Calculations on Al2W3 (C2/m) with PBEsol yield a volume of 15.3 Å³ per atom.
Calculations on CdYCsSe₃ (Cmcm) with PET-OMAD-S (machine-learned potential) yield a volume of 30.5 Å³ per atom. In the lab, it shows a volume of 30.91 Å³/atom (153 K, diffraction).
With PBE, we obtain for Lu3C2I (P-3m1) a volume of 19.5 Å³ per atom.
Calculations on HP3-SiS₂ (-0.75% equibiaxial strain in (001)) with PET-OMat-S (machine-learned potential) yield a volume of 23.1 Å³ per atom. In the lab, unstrained SiS2 (I-42d) shows a volume of 21.34 Å³/atom (diffraction).